CePt2B (P6222): theory against experiment

Volume: calculated: GGA-PBE 17.29 Å³/atom; r²SCAN 17.29 Å³/atom | experiment: 17.15 Å³/atom (diffraction)